Computed values

DFT (PBE) run on Ti2SnGeO8 (space group Immm) finished: formation energy = -2.29 eV/atom
revPBE run on alpha-LiAlSi₂O₆ (remark: doubtful: it includes the strain energy of another functional's geometry) finished: formation energy = -2.63 eV/atom; vs expt.: formation enthalpy = -3045 kJ/mol (spodumene, 298 K)
PET-MAD-S 1.6 (machine-learned potential) run on Mg3Bi (space group Pm-3m) finished: formation energy = -0.12 eV/atom
DFT (PBEsol) run on Sc6InSnC2 (space group Fm-3m) (remark: doubtful: it includes the strain energy of another functional's geometry) finished: formation energy = -0.80 eV/atom
DFT (PBE) run on ε-Au₃In finished: formation energy = -0.13 eV/atom
r2SCAN meta-GGA run on NiAs-type SnCu finished: formation energy = 0.01 eV/atom
DFT (PBEsol) run on ordered Ga₀.₄Al₀.₆As (space group R3m, No. 160) (remark: doubtful: it includes the strain energy of another functional's geometry) finished: formation energy = -0.40 eV/atom
PET-OMat-S (machine-learned potential) run on 1T-TiSe2 (space group P-3m1), sheet, 1 layer (remark: doubtful: it includes the strain energy of another functional's geometry) finished: formation energy = -1.11 eV/atom
r2SCAN+rVV10 run on ordered Ba₀.₂₅Sr₀.₇₅Si₂ (space group R32, No. 155) finished: formation energy = -0.45 eV/atom
DFT (PBEsol) run on Cd₂Zn₄Se₃Te₃ (space group P3m1, No. 156) finished: formation energy = -0.48 eV/atom
DFT (PBEsol) run on MoAl₅ (space group P6₃22, No. 182) finished: formation energy = -0.24 eV/atom
SCAN run on Sn₂Ge₂S₅Se₃ (space group Cm, No. 8) (remark: doubtful: it includes the strain energy of another functional's geometry) finished: formation energy = -0.30 eV/atom
DFT (PBE) run on ordered Zr₀.₅Ti₀.₅Si (space group Pmn2₁, No. 31) (remark: doubtful: it includes the strain energy of another functional's geometry) finished: formation energy = -0.84 eV/atom
DFT (PBE) run on BaSiN2 (space group Cmce) finished: formation energy = -1.18 eV/atom
PET-MAD-S 1.6 (machine-learned potential) run on Sc₂PBr₂Cl (space group Pmmm, No. 47) finished: formation energy = -1.68 eV/atom
PET-OMat-S (machine-learned potential) run on Sn₃GeTe₂Se₂ (space group Cm, No. 8) finished: formation energy = -0.30 eV/atom
PET-MAD-S 1.6 (machine-learned potential) run on Hf₂TiC₃ (space group P3̄m1, No. 164) finished: formation energy = -1.08 eV/atom
PET-OMat-S (machine-learned potential) run on ε-AuSn₂ finished: formation energy = -0.13 eV/atom; vs expt.: formation enthalpy = -42.43 kJ/mol, or -0.1466 eV/atom (ε, 273 K)
rev-vdW-DF2 run on GeGaSbTe₄ (space group R3m, No. 160), sheet, layer count 1 finished: formation energy = -0.07 eV/atom
DFT (PBEsol) run on Hf₅ZrAlGaN₂ (space group Cm, No. 8) finished: formation energy = -1.11 eV/atom
r2SCAN+rVV10 run on ordered W₀.₅Mo₀.₅Te₂ (space group Pmn2₁, No. 31) finished: formation energy = -0.20 eV/atom
DFT (PBE) run on ordered Cd₀.₇₅Zn₀.₂₅O (space group Pmmm, No. 47) (remark: doubtful: it includes the strain energy of another functional's geometry) finished: formation energy = -1.01 eV/atom
PBE+D3(BJ) run on Se₈S (space group P1, No. 1) finished: formation energy = 0.00 eV/atom
PET-OMAD-S (machine-learned potential) run on Hf₂ZrTa₃N₆ (space group P6̄2m, No. 189) finished: formation energy = -1.62 eV/atom
LAK run on GaSb (remark: doubtful: it includes the strain energy of another functional's geometry) finished: formation energy = -0.27 eV/atom; vs expt.: formation enthalpy = -42 kJ/mol (298 K, thermochemical tables)
r2SCAN meta-GGA run on LaTiGe₂ (space group Cmcm, No. 63) (remark: doubtful: it includes the strain energy of another functional's geometry) finished: formation energy = -0.75 eV/atom
PBE+D3(BJ) run on W₂MoS₃Se₃ (space group Cm, No. 8), sheet, layer count 1 finished: formation energy = -0.68 eV/atom
PW91 run on Sn4GeC3 (space group P-43m) finished: formation energy = 0.78 eV/atom
PBE+D4 run on LiAg₃ (space group I4/mmm, No. 139) (remark: doubtful: it includes the strain energy of another functional's geometry) finished: formation energy = -0.08 eV/atom
rev-vdW-DF2 run on PbSnO₂ (space group P4mm, No. 99), sheet, layer count 1 finished: formation energy = -1.26 eV/atom
PET-OMAD-S (machine-learned potential) run on Y₂Sc₂AlN₅ (space group Cm, No. 8) finished: formation energy = -1.70 eV/atom
DFT-LDA run on AlIn₅N₆ (space group P31m, No. 157) (remark: doubtful: it includes the strain energy of another functional's geometry) finished: formation energy = -0.39 eV/atom